First-principles data

We ran r2SCAN on La$_2$C$_2$As$_4$ClF [Pm, monoclinic] (under 2 GPa) (remark: doubtful: the cell's symmetry or starting geometry may have kept it from a lower structure) and found that its volume is 20.4 Å³/atom.
When ordered PdGe$_{0.5}$Si$_{0.5}$ [Pmma, orthorhombic] is calculated with SevenNet-l3i5 (machine-learned potential), the volume is 15.5 Å³/atom.
We ran PET-OMat-S (machine-learned potential) on MnRuPt$_2$Ni$_2$ [P2/m, monoclinic] and found that its volume is 13.3 Å³/atom.
We ran r2SCAN on Ru$_2$Ge [P6$_3$/mmc, hexagonal] and found that its volume is 14.0 Å³/atom.
We ran optPBE-vdW on Mg$_4$La$_4$BiSb$_3$O$_2$ [Amm2, orthorhombic] and found that its volume is 24.1 Å³/atom.
We ran PET-MAD-S 1.6 (machine-learned potential) on delta′-Ti$_2$N [I4$_1$/amd, tetragonal] (uniaxially strained by +1.2% along [001]) and found that its volume is 12.6 Å³/atom. In experiments on unstrained Ti2N (I41/amd), the volume is 12.58 Å³/atom (diffraction).
When Y2AuAg3 [P4mm] is calculated with vdW-DF-cx, the volume is 20.5 Å³/atom.
When rutile IrO$_2$ is calculated with HSE06, the volume is 10.4 Å³/atom. In the lab, it shows a volume of 10.68 Å³/atom (diffraction).
When Ti$_2$Ni$_4$ZnAl [P$\bar{3}$m1, trigonal] (uniaxially strained by -2.4% along [1$\bar{1}$00]) is calculated with PBEsol, the volume is 12.7 Å³/atom.
We ran SevenNet-0 (machine-learned potential) on MnFe$_5$CoGe [P2/m, monoclinic] (P2/m configuration, 29% heteroatomic pairs) and found that its volume is 11.6 Å³/atom.
We ran PBEsol on Y2ScIrAl3Sn2 [Amm2] and found that its volume is 20.5 Å³/atom.
When Ti$_4$Ge$_3$O [Cmmm, orthorhombic] is calculated with HSE06, the volume is 15.4 Å³/atom.
We ran PET-OMat-S (machine-learned potential) on CoNiSi$_2$ [Pmc2$_1$, orthorhombic] and found that its volume is 11.9 Å³/atom.
We ran r2SCAN+D3(BJ) on ordered ZrPtSe$_{2.5}$Te$_{1.5}$ [P3m1, trigonal] (+1.2% equibiaxial strain in (0001)) and found that its volume is 25.3 Å³/atom.
When Y$_2$Sc$_2$O [P4/mmm, tetragonal] (under 6 GPa) is calculated with r2SCAN-L, the volume is 20.1 Å³/atom.
We ran r2SCAN on Hf$_3$NbCN$_3$ [Amm2, orthorhombic] and found that its volume is 11.6 Å³/atom.